First-principles data

Calculations on Ta2CSn (space group R-3m) with DFT-r2SCAN yield a volume per atom of 15.8 Å³ per atom.
With DFT-PBEsol, we obtain for zinc-blende beryllium monosulfide (space group F-43m, no. 216) (-1.5% (001) biaxial strain) a volume per atom of 13.9 Å³ per atom.
With DFT-HSE06, we obtain for Zn3PdRh2 (space group P4/mmm, no. 123) a volume per atom of 13.6 Å³ per atom.
Calculations on Pt2Se2ClF3 (space group P1) with rVV10 yield a volume per atom of 18.7 Å³ per atom.
Calculations on In4AuCuSc6 (space group I4/mmm, no. 139) (+3% (001) biaxial strain) with r²SCAN+D3(BJ)-ATM yield a volume per atom of 21.0 Å³ per atom.
With r²SCAN+rVV10, we obtain for ordered Sc0.875Al0.125N (space group Cmmm, no. 65) a volume per atom of 11.0 Å³ per atom.
Calculations on TlPbCsCl6 (space group P312, no. 149) (+1% (11-20) biaxial strain) with mBEEF yield a volume per atom of 38.1 Å³ per atom.
With AM05, we obtain for PdPt (space group P-6m2, no. 187) a volume per atom of 14.7 Å³ per atom.
Calculations on Pb4SSe2Te (space group Cmmm, no. 65) with DFT-HSE06 yield a volume per atom of 29.9 Å³ per atom.
With mBEEF, we obtain for Ru2BaSiP (space group I4mm, no. 107) a volume per atom of 20.2 Å³ per atom.
Calculations on BiAuRb2 (space group Cmcm, no. 63) with r²SCAN+SOC yield a volume per atom of 39.6 Å³ per atom.
With DFT-PBEsol, we obtain for Ca2CoNiN2 (space group Pmmm) a volume per atom of 14.3 Å³ per atom.
Calculations on Cu4InAu3Sn4 (space group I-42m) with SevenNet-0 (machine-learned potential) yield a volume per atom of 20.4 Å³ per atom.
Calculations on Ca6Se3O2 (space group C2/m, no. 12) with DFT-HSE06 yield a volume per atom of 22.8 Å³ per atom.
When unstrained NbCuO3 (C2/m) is measured, the volume is 13.54 Å³/atom (diffraction). With r²SCAN+rVV10+SOC, we obtain for NbCuO3 (space group C2/m, no. 12) (+2% (001) biaxial strain) a volume per atom of 13.7 Å³ per atom.
Calculations on NbScSrBaO6 (space group Cm, no. 8) with DFT-PBEsol yield a volume per atom of 13.3 Å³ per atom.
With PBEsol+D3, we obtain for SnSrS3 (space group R-3c, no. 167) a volume per atom of 23.8 Å³ per atom.
With DFT-r2SCAN, we obtain for VRb2Cl3F (space group Immm, no. 71) (+2.4% uniaxial deformation along [001]) (remark: not the ground state) a volume per atom of 25.7 Å³ per atom.
With DFT-r2SCAN, we obtain for ordered ZnZr0.5Ti0.5 (space group P4mm, no. 99) a volume per atom of 17.0 Å³ per atom.
Calculations on Al3Lu4N7 (space group R3m, no. 160) with DFT-HSE06 yield a volume per atom of 11.2 Å³ per atom.
With DFT-PBEsol, we obtain for AuSrBa (space group P2/m, no. 10) a volume per atom of 43.8 Å³ per atom.
With DFT-HSE06, we obtain for Ni2PdPtSi2 (space group P4mm, no. 99) (+1.6% uniaxial deformation along [001]) a volume per atom of 12.5 Å³ per atom.
With r²SCAN+D3(BJ)-ATM, we obtain for PdBaO3 (space group C2/m, no. 12) a volume per atom of 14.8 Å³ per atom.
With MACE-MPA-0 (machine-learned potential), we obtain for InGa4P5 (space group R3m) (-2% uniaxial strain along [0001]) a volume per atom of 21.8 Å³ per atom.